DFT results

At the PET-OMAD-S (machine-learned potential) level, Ta3NbRu4 (Imm2) shows a mean atomic volume of 15.5 A^3/atom.
According to PET-OMat-S (machine-learned potential), FePtPdCu (F222) has a mean atomic volume of 13.9 A^3/atom.
At the rVV10 level, TiSSe (R-3m) shows a mean atomic volume of 21.4 A^3/atom.
According to r2SCAN+rVV10, rhombohedral boron nitride (-3% strain applied along the [11-20] axis) has a mean atomic volume of 8.5 A^3/atom. Experiment gives unstrained BN (F-43m) a volume of 5.91 Å³/atom (diffraction).
At the rVV10 level, 3R-tantalum(IV) selenide (R3m) shows a mean atomic volume of 22.9 A^3/atom. As measured, TaSe2 (P63/mmc) has a volume of 21.67 Å³/atom (diffraction).
According to DFT-PBEsol, AuGaS2 (I-42d) has a mean atomic volume of 20.8 A^3/atom.
According to MACE-MPA-0 (machine-learned potential), BaSrCdB2O6 (Cm) has a mean atomic volume of 13.6 A^3/atom.
According to DFT-r2SCAN, KIrS2 (R3m) (-1.5% strain applied along the [0001] axis) has a mean atomic volume of 20.0 A^3/atom.